Simulation summary

LiNiSb (space group P4/nmm, tetragonal) by r2SCAN => V/N 17.0 Å³ per atom
Y2WRuB4 (space group P2_1/m, monoclinic) by r2SCAN => enthalpy of formation -0.53 eV per atom
BaSn2S3 (space group Cm, monoclinic) by r2SCAN+rVV10 => V/N 27.2 Å³ per atom; vs experiment: BaSn2S3 (P21/m): volume = 26.70 Å³/atom (diffraction)
SrGeTeS (space group Pmn21) by r2SCAN => V/N 28.1 Å³ per atom
Li2B4O7 (space group I4_1cd, tetragonal) by r2SCAN+rVV10 => low-frequency dielectric constant 7.2; vs experiment: static permittivity = 9.5 (single crystal, (110) cut, <001> propagation SAW substrate)
LiAl2Te4 (space group R-3m) by the learned potential PET-MAD, at its own relaxed structure and not DFT's => volume V after geometry optimisation with a machine-learned force field 30.66 Å³ per atom, ML-potential energy of formation for structures optimised with the same potential -0.583 eV per atom, machine-learned force field energy above the hull of competing phases at MLFF-optimised geometries 125 meV/atom
Na2Ca3AuSb3 (space group Amm2, orthorhombic) by HSE06 => enthalpy of formation -0.82 eV per atom
In2Pb4Bi (space group R-3m, rhombohedral) by LDA => V/N 28.1 Å³ per atom
BaPdC3 (space group P6/mmm, hexagonal) by r2SCAN => intrinsic resistivity at 300 K 12.8 μΩ cm
LiRhGeO4 (space group Imma, orthorhombic) by G₀W₀@r2SCAN => smallest direct energy gap from single-shot GW with r²SCAN orbitals and eigenvalues 3.63 eV, G₀W₀/r²SCAN gap difference E_g(direct) − E_g(fundamental) 0.05 eV
Ho3Mg2Sb4 (space group R-3m, rhombohedral) by r2SCAN => enthalpy of formation -1.02 eV per atom
PtZnGe (space group F-43m) by r2SCAN, for the best-conducting or the mean polarisation => lowest plasmon energy for the most conductive or the average polarisation 15.42 eV
YScS3 (space group Pnma, orthorhombic) by r2SCAN => magnetic moment per atom 0.00 μB/atom
ordered GeTe0.5Se0.5 (space group R3m, rhombohedral) by r2SCAN+rVV10 => Debye sound velocity 1.93 km/s, maximum sound velocity over all directions 4.46 km/s, minimum acoustic velocity v_min over all propagation directions 1.33 km/s, Z_ac (polycrystalline) 18.1 MRayl, Cahill minimum thermal conductivity κ_min at 300 K 0.44 W/(m·K)
ordered K1.5Na0.5SO4 (space group P-3m1, trigonal) by r2SCAN => highest Γ-point phonon frequency without LO–TO splitting 1208 1/cm, position of the strongest Raman peak between 700 and 1400 cm⁻¹ 987 1/cm, Raman efficiency of the most intense line between 700 and 1400 cm⁻¹ 54.1 10⁻⁹ per cm and steradian, total Raman dS/dΩ (non-LO modes, 700–1400 cm⁻¹) 66.5 10⁻⁹ per cm and steradian, Raman area ratio A_peak/A_total (strongest peak within 700–1400 cm⁻¹ over full spectrum) 55 %
InBi (space group P4/nmm, tetragonal) by LDA => crystallographic density D_x 9.44 g/cc, N(E_F) 0.20 per eV per atom
Ba4Ag3 (space group I-43d) by PBE => enthalpy of formation -0.22 eV per atom
LuMgPd2 (space group Fm-3m, cubic) by r2SCAN, for the best-conducting or the mean polarisation => lowest plasmon energy for the most conductive or the average polarisation 11.58 eV
ThPb3 (space group Pm-3m, cubic) by PBEsol with the coupling to phonons, with spin-orbit coupling => Sommerfeld constant γ calculated with spin-orbit interaction 16.26 mJ/(mol K²)
BaB2C4 (space group Ama2) by PBEsol, at 300 K with vibrations => finite-temperature volume V at 300 K (DFT-PBEsol, vibrations included) 13.21 Å³ per atom
orthorhombic perovskite KCaF3 by vdW-DF3-opt2 => V/N 16.5 Å³ per atom
ordered K2Mg0.5Zn0.5O2 (space group Pbam, orthorhombic) by r2SCAN => theoretical lowest direct bandgap 2.98 eV
ordered Ba0.25Sr0.25Ca0.5Te (space group P6_3/mmc, hexagonal), start: r²SCAN by G₀W₀@r2SCAN => smallest direct energy gap from single-shot GW with r²SCAN orbitals and eigenvalues 3.85 eV, G₀W₀/r²SCAN gap difference E_g(direct) − E_g(fundamental) 0.86 eV
CaPt2Si2 (space group I4/mmm, tetragonal) by PBEsol => V/N 17.1 Å³ per atom
Li2TeCl6 (space group Pnnm, orthorhombic) by r2SCAN+rVV10 => crystallographic density D_x 2.91 g/cc, decomposition energy ΔE_d (compound minus competing phases) 28 meV/atom, atomization energy per atom 2.88 eV per atom
YBiTe2 (space group Cmcm) by vdW-DF-cx => magnetic moment per atom 0.00 μB/atom
Pt2CuAl4 (space group R-3m, rhombohedral) by r2SCAN => theoretical bandgap energy 0.00 eV
AgS (space group P3_2, trigonal) by r2SCAN => crystallographic density D_x 5.44 g/cc, decomposition energy ΔE_d (compound minus competing phases) 65 meV/atom, atomization energy per atom 2.95 eV per atom
Li2Si3B2O10 (space group Fdd2) by r2SCAN => theoretical bandgap energy 6.80 eV
Y(CO3)(OH) (space group Fdd2) by r2SCAN => magnetic moment per atom 0.00 μB/atom
Ca2InS3 (space group I4/mmm, tetragonal) by r2SCAN+rVV10 => theoretical bandgap energy 0.00 eV
RbBeBr3 (space group Immm, orthorhombic) by r2SCAN+rVV10 => theoretical bandgap energy 5.14 eV